Calculated properties

1. KAgCdS2 (#13), neutral silver on the cadmium site (AgCd), calculated in a cell of 30 atoms: DD-r²SCANH calculated width of the largest electronic gap close to E_F 1.992 eV, calculated occupied-unoccupied gap 1.344 eV, total spin moment m_s of the cell 1 μB, largest atomic spin magnetic moment 0.208 μB; vs experiment: undoped KAgCdS2 (alloy, P-3m1): band gap = 1.92 eV (diffuse reflectance)
2. In4Al2P3As3 (#146): HSE06 calculated width of the largest electronic gap close to E_F 1.371 eV, calculated occupied-unoccupied gap 1.371 eV
3. CdZnGeO4 (Cm), N substituting for O (site 4 of 8), 4.17% N: HSE06 calculated width of the largest electronic gap close to E_F 2.043 eV, calculated occupied-unoccupied gap 2.043 eV, total spin moment m_s of the cell 1 μB, largest atomic spin magnetic moment 0.636 μB
4. In2Ta2CO7 (#1), dopants on mutually distant sites: LC-ωPBE (remark: doubtful) calculated width of the largest electronic gap close to E_F 6.234 eV
5. Ga7AlP4As4 (#156), germanium-on-arsenic substitution (GeAs) (site 4 of 4), 6.25% Ge doping: HSE06 calculated width of the largest electronic gap close to E_F 1.239 eV, calculated occupied-unoccupied gap 0.000 eV
6. V2AlF9 (#164), manganese-on-vanadium substitution (Mn_{V}), sublattice concentration 1/6: r²SCAN+rVV10 (remark: doubtful: the run may have ended in a false, metastable or unconverged electronic or spin state) calculated width of the largest electronic gap close to E_F 0.886 eV, calculated occupied-unoccupied gap 0.000 eV
7. 2H-SiC, beryllium-on-silicon substitution (BeSi), sublattice concentration 1/24: MN15-L calculated width of the largest electronic gap close to E_F 2.395 eV, calculated occupied-unoccupied gap 0.000 eV; vs experiment: undoped SiC (2H, P63mc): band gap = 3.3 eV (298 K, indirect, approximate)
8. KNaPb2Br6 (#146), neutral bromine on the lead site (BrPb) (site 2 of 2), calculated in a cell of 30 atoms: mTASK calculated width of the largest electronic gap close to E_F 2.300 eV, calculated occupied-unoccupied gap 0.000 eV